Simulation summary

Pt3Hg in P4/mmm, #123 by PBEsol -> formation energy 0.03 eV atom⁻¹
Pt2Al in Pnma by r²SCAN+rVV10 -> magnetization M 0.00 μ_B/atom
CaZn(SCN)4 in I-4, #82 by DD-r²SCANH with spin-orbit coupling -> DD-r2SCANH minimum direct gap minus fundamental gap 0.32 eV
CrSBr in P4_2/mmc, #131 by r²SCAN -> V/N 21.7 Å³ per atom
LaAgGa in I41md by r²SCAN -> theoretical density 6.99 g/cm^3, energy above the lowest-energy combination of other phases 84 meV per atom, E_coh per atom 3.69 eV atom⁻¹, DOS at the Fermi level 0.74 per eV per atom
YBH in Cmcm by r²SCAN+rVV10, for the best-conducting or the mean polarisation (remark: above a zero of ε1 at 2.20 eV that is too damped to count) -> lowest plasmon energy for the electric field along the most conductive direction or averaged over directions 16.88 eV
Ba2AgCuO4 in I4/mmm by r²SCAN -> formation energy -1.73 eV atom⁻¹
Hg6TaTe4F9 in R3, #146 by r²SCAN -> theoretical density 5.51 g/cm^3, energy above the lowest-energy combination of other phases 5 meV per atom, E_coh per atom 3.07 eV atom⁻¹
RuSb in Pnma, #62 by PBEsol -> temperature coefficient of the phonon-limited resistivity at 300 K 0.35 % per K
YRh3B2 in P6/mmm by r²SCAN -> theoretical density 8.87 g/cm^3, energy above the lowest-energy combination of other phases 2 meV per atom, E_coh per atom 6.24 eV atom⁻¹, DOS at the Fermi level 0.37 per eV per atom
AcCl3 in P6_3/m, #176 by r²SCANh -> theoretical smallest direct band-gap energy E_g,dir 6.39 eV, theoretical density 4.72 g/cm^3; vs experiment: density 4.81 g/cm³
Li3CaMg2Ge3 in P-4m2, #115 by r²SCAN -> formation energy -0.43 eV atom⁻¹
PbSnS2 in R-3m by r²SCAN -> theoretical density 6.32 g/cm^3, energy above the lowest-energy combination of other phases 55 meV per atom, E_coh per atom 3.52 eV atom⁻¹; vs experiment: PbSnS2 (teallite, GeS type, Pnma): density 6.501 g/cm³ (298 K, X-ray diffraction)
BaIrBi in P213 by r²SCAN -> V/N 31.4 Å³ per atom
LaRhBe4Si2 in P4/mmm, #123 by r²SCAN+rVV10 -> theoretical density 4.78 g/cm^3, energy above the lowest-energy combination of other phases 304 meV per atom, E_coh per atom 4.67 eV atom⁻¹, DOS at the Fermi level 0.40 per eV per atom
CsLaNb2O7 in P4/mmm by HSE06 -> V/N 15.7 Å³ per atom; vs experiment: volume 15.49 Å³/atom (296 K, diffraction)
CaMg2Cu2 in P4/mmm, #123 by r²SCAN -> formation energy -0.05 eV atom⁻¹
1T-ZrS2 by r²SCAN -> theoretical density 3.58 g/cm^3, energy above the lowest-energy combination of other phases -62 meV per atom, E_coh per atom 5.66 eV atom⁻¹; vs experiment: density 3.81 g/cm³, cohesive energy 5.98 eV per atom (heats of formation)
Li3NiNCl in Pmm2, #25 by r²SCAN -> V/N 14.1 Å³ per atom
LaYFe4B4 in P4/mmm, #123 by PBE -> theoretical bandgap 0.00 eV
Ba2ZrTe4 in Pbam, #55 by r²SCAN+rVV10 -> min. optical phonon freq. -32 cm^-1, max. Gamma-point phonon frequency (incl. LO/TO splitting) 211 cm^-1
Zn(OH)Br in Pna21 by r²SCAN+rVV10 -> V/N 17.1 Å³ per atom
Na2ThP2 in P-3m1, temperature: 300 by Boltzmann equation in PET-MAD, on a structure that the potential relaxed and DFT didn't -> off-diagonal share of the lattice thermal conductivity at 300 K in an MLIP-based BTE calculation 1 %, Γ_4ph/Γ_total of heat-carrying modes (300 K, BTE, ML potential) 5 %, mean free path above which phonons carry half of the heat at 300 K (Boltzmann transport, machine-learned potential) 66.6 nm
KAl(CN2)2 in I4_1/acd, #142 by r²SCAN -> V/N 14.5 Å³ per atom
BeHI in Cmc2_1, #36 by G0W0 with spin-orbit coupling -> theoretical bandgap 5.98 eV
Ba7PbCl16 in Pm, #6 by r²SCAN+rVV10 -> formation energy -2.83 eV atom⁻¹
ZrNHCl2 in Pnma, #62 by r²SCAN+rVV10 -> rigidity modulus 27.9 GPa, Young's modulus E 68.5 GPa
K2AuSb in Cmcm, #63, carriers: electrons by PBEsol, with HSE06's band energies -> μ_e (best axis, full e–ph matrix elements) 170 cm2/V·s, electron mobility weighted by the density-of-states effective mass to the power 3/2 26 cm2/V·s, electron momentum relaxation time 19 fs, magnitude of the thermoelectric power α for electron doping of 10¹⁸ cm⁻³ within that model 390 uV/K, relative contribution of acoustic phonons to the resistivity for conduction electrons, to the nearest 5 per cent 0.0 %, electron density-of-states effective mass (HSE06) 0.42 mₑ
ZnCN2 in I-42d, #122 by HSE06 -> theoretical bandgap 4.90 eV; vs experiment: band gap 4.32 eV (indirect gap)
K3SbS3 in R3m, #160 by DD-r²SCANH with spin-orbit coupling -> DD-r2SCANH minimum direct gap minus fundamental gap 0.21 eV
IrGaGe in F-43m, #216 by r²SCAN, from the optical spectrum -> free-carrier plasma energy 7.18 eV
CdIn2S4 in P-3m1, #164 by r²SCAN -> V/N 25.3 Å³ per atom; vs experiment: CdIn2S4 (Fd-3m): volume 22.48 Å³/atom (diffraction)